LAK run on trigonal Sc₂Ge₂Se₅ (P3̄m1) (remark: doubtful: it includes the strain energy of another functional's geometry) finished: formation energy from the elements = -1.0 eV atom⁻¹
PBEsol run on W3Al (Pm-3n) finished: formation energy from the elements = -0.1 eV atom⁻¹
PET-OMat-S (machine-learned potential) run on γ′-trinickel aluminide (Pm3̄m) finished: formation energy from the elements = -0.4 eV atom⁻¹; vs experimental value: formation enthalpy = -36.6 kcal/mol (L1_2)
PBEsol run on monoclinic ZrGeSi₄O₁₂ (C2) finished: formation energy from the elements = -2.7 eV atom⁻¹
PBEsol run on monoclinic FeMnB₈ (P2/m) finished: formation energy from the elements = -0.3 eV atom⁻¹
PET-OMat-S+D3(BJ) (machine-learned potential) run on hexagonal MoWSe₂Te₂ (P6̄m2) finished: formation energy from the elements = -0.4 eV atom⁻¹
LDA run on orthorhombic FeCs₂S₂ (Ibam) finished: formation energy from the elements = -0.9 eV atom⁻¹
PBEsol run on monoclinic GaAlSc₂N₄ (Cm) finished: formation energy from the elements = -1.3 eV atom⁻¹
LDA run on monoclinic PtHfSe₄ (C2/m) finished: formation energy from the elements = -0.8 eV atom⁻¹
PBE run on trigonal InCu₂ScO₄ (P3̄m1) finished: formation energy from the elements = -1.8 eV atom⁻¹
LDA run on orthorhombic NiPtFe₂ (Pmmm) finished: formation energy from the elements = -0.1 eV atom⁻¹
PW91 run on rock-salt HfN (Fm-3m) finished: formation energy from the elements = -1.8 eV atom⁻¹; vs experimental value: formation enthalpy = -374 kJ/mol (298 K)
r2SCAN run on hexagonal Nb₂VCN₂ (P6̄m2) finished: formation energy from the elements = -1.0 eV atom⁻¹
PBE+U run on monoclinic NiMg₂Sr₂F₁₀ (C2/m) finished: formation energy from the elements = -3.7 eV atom⁻¹
PET-OMAD-S (machine-learned potential) run on monoclinic Ti₂ZrHfSi₄ (Pm) finished: formation energy from the elements = -0.9 eV atom⁻¹
RPBE+D3 run on trigonal AuInSb₂ (P3m1) (remark: doubtful: it includes the strain energy of another functional's geometry) finished: formation energy from the elements = 0.2 eV atom⁻¹
r2SCAN run on Y2Ag5Al (R-3m) (remark: doubtful: it includes the strain energy of another functional's geometry) finished: formation energy from the elements = -0.3 eV atom⁻¹
PBE run on Ag3Cu3Sn2 (Amm2) finished: formation energy from the elements = 0.1 eV atom⁻¹
PET-OMat-S+D3(BJ) (machine-learned potential) run on trigonal Zn₃Mg₃STe₅ (P3m1) finished: formation energy from the elements = -0.7 eV atom⁻¹
PBE run on trigonal Mo₂Fe (P3̄m1), P3̄m1 ordering, 67% unlike pairs (remark: doubtful: it includes the strain energy of another functional's geometry) finished: formation energy from the elements = 0.2 eV atom⁻¹
r2SCAN run on W2PtNi (Pmmm) finished: formation energy from the elements = 0.0 eV atom⁻¹
revTPSS run on tetragonal InMg₂PO₂ (I4/mmm) (remark: doubtful: it includes the strain energy of another functional's geometry) finished: formation energy from the elements = -1.6 eV atom⁻¹
r2SCAN+rVV10 run on Pb6C5Ge (P3m1) (remark: doubtful: it includes the strain energy of another functional's geometry) finished: formation energy from the elements = 1.3 eV atom⁻¹
PBEsol run on zircon-type lanthanum phosphate finished: formation energy from the elements = -3.1 eV atom⁻¹; vs experimental value: LaPO4 (P21/c): formation enthalpy = -1994 kJ/mol (powder, 298 K, oxide melt solution calorimetry)
PBE run on hexagonal FeRu₄Hf₉ (P6₃/mmc) finished: formation energy from the elements = -0.4 eV atom⁻¹
PBEsol run on monoclinic TaHfSr₂O₆ (C2/m) finished: formation energy from the elements = -3.2 eV atom⁻¹
PBEsol run on hexagonal STO (P6₃/mmc) finished: formation energy from the elements = -3.2 eV atom⁻¹; vs experimental value: SrTiO3 (perovskite, Pm-3m): formation enthalpy = -397 kcal/mol (298 K)
SCAN run on Sn5OS4 (I4/mmm) (remark: doubtful: it includes the strain energy of another functional's geometry) finished: formation energy from the elements = -0.4 eV atom⁻¹
PBEsol run on trigonal GeSiCSn (P3m1) finished: formation energy from the elements = 0.4 eV atom⁻¹
optB88-vdW run on hexagonal MoTiN₂ (P6̄) (remark: doubtful: it includes the strain energy of another functional's geometry) finished: formation energy from the elements = -1.3 eV atom⁻¹
PW91 run on monoclinic RuHfSr₂O₆ (C2/m) (remark: doubtful: it includes the strain energy of another functional's geometry) finished: formation energy from the elements = -2.7 eV atom⁻¹
MACE-MPA-0 (machine-learned potential) run on monoclinic CdCsI₂Br (C2) finished: formation energy from the elements = -1.2 eV atom⁻¹